Calculated properties

WAsBr (P6₃mc, hexagonal), two-dimensional crystal, 1 layer by DFT (LDA) => calculated smallest direct gap 0.746 eV
(110) ScHfCu₂ surface (P4/mmm, tetragonal), 6.8 Å film by DFT (PBEsol) => WF 3.79 eV
Hf₂ZrS₅Te (P3m1, trigonal), neutral point defect Hᵢ, 36-atom cell by DFT (LDA) => density of states within about 0.4 eV of the Fermi energy 0.174 states/eV per atom
beta-InSe (P63/mmc), Pb substituting for In, 1 in 16 by PBE+D3(BJ) => energy of substitution 1.14 eV
Pb₅Se₃Te₂ (C2/m, monoclinic) by DFT (PBE) => a-axis length 14.88 angstrom, length of lattice vector b 4.489 angstrom, unit cell dimension c 11.02 angstrom, density ρ 7.921 g/cm3, avg. NN distance r_NN 3.129 angstrom, angle between the a and c axes of the conventional cell 119.5 degrees
Ga2SeS, sheet by PBE+D4 => IP 6.00 eV
SnSSe (P6₃mc, hexagonal), two-dimensional crystal, 1 layer by HSEsol => calculated band-gap energy 1.60 eV [experiment: SnSSe (alloy, P-3m1): band gap 1.59 eV (nanostructure, diffuse reflectance)]
(112̄0) Zn₂SSe surface (R3m, rhombohedral), 3.9 Å film by RPBE (remark: doubtful: it includes the strain energy of another functional's geometry) => surface energy per unit area 0.12 J/m²
gold(I) iodide (P4₂/ncm, tetragonal), two-dimensional crystal, 1 layer by DFT (LDA) => calculated band-gap energy 1.65 eV
Li₃AlGa₂O₆ (C2/m, monoclinic) by DFT (PBEsol) => density ρ 4.560 g/cm3, avg. NN distance r_NN 1.985 angstrom, a-axis length 4.989 angstrom, length of lattice vector b 8.639 angstrom, unit cell dimension c 5.068 angstrom, angle between the a and c axes of the conventional cell 109.2 degrees
NbSSe (P6̄m2, hexagonal), neutral point defect v_Nb (next to 6 Se), 24-atom cell, from the pure elements by PBE+D3(BJ) => defect formation enthalpy ΔH_f 4.26 eV
MgHg2Te3 (I-4m2), (100) surface, 9.2 Å film by PBE+D3 => CBM depth below vacuum 3.93 eV
Sr₂AuC, thin film exposing the (001) face, about 10 Å thick, with Hg for the outermost Au by r2SCAN+D3(BJ) => density of states within about 0.2 eV of the Fermi energy 1.041 states/eV per atom
Ta2WS6 (Cm), sheet, 2 layers by DFT (LDA) => WF 6.17 eV
(010) NiCu₂ surface (Immm, orthorhombic), 10.6 Å film by EAM (force field) => surface energy per unit area 2.45 J/m²
(001) Sr₂PdO₃ surface (Immm, orthorhombic), 6.4 Å film by rev-vdW-DF2 => CBM depth below vacuum 2.89 eV
SnGeS2 (Pmc21), sheet, 1 layer by HSE06@PBE => calculated smallest direct gap 2.307 eV
(010) ScGaN₂ surface (Pmc2₁, orthorhombic), 5.9 Å film by DFT (PBE) => calculated band-gap energy 1.53 eV
AuInSn (R-3m), (0001) surface, 22.9 Å film by SevenNet-l3i5 (machine-learned potential) => surface energy per unit area 0.26 J/m²
HfTiN (Cmmm, orthorhombic), point defect O_N (next to 4 Hf and 2 Ti), 1 in 8 by DFT (r2SCAN) (remark: doubtful: it includes the strain energy of another functional's geometry) => energy of substitution -1.44 eV
Si₂AsP (Cm, monoclinic), two-dimensional crystal, 1 layer by HSE06@PBE => calculated smallest direct gap 2.469 eV
La2SiO5 (P21/c) by DFT (PBEsol) => a-axis length 9.263 angstrom, length of lattice vector b 7.533 angstrom, unit cell dimension c 6.970 angstrom, angle between the a and c axes of the conventional cell 108.8 degrees [experiment: a = 9.332, b = 7.509, c = 7.033 Å (monoclinic X1, 298 K, P21/c setting, powder XRD, on the paper's own axes)]
4H-ZnS (P63mc), (11-20) surface, 9.6 Å film by DFT (PBE) => surface energy per unit area 0.40 J/m²
zeta′-Au₅Sn, neutral point defect v_Au (next to 10 Au and 2 Sn), 24-atom cell by DFT (PBE) (remark: doubtful) => density of states within about 0.4 eV of the Fermi energy 0.319 states/eV per atom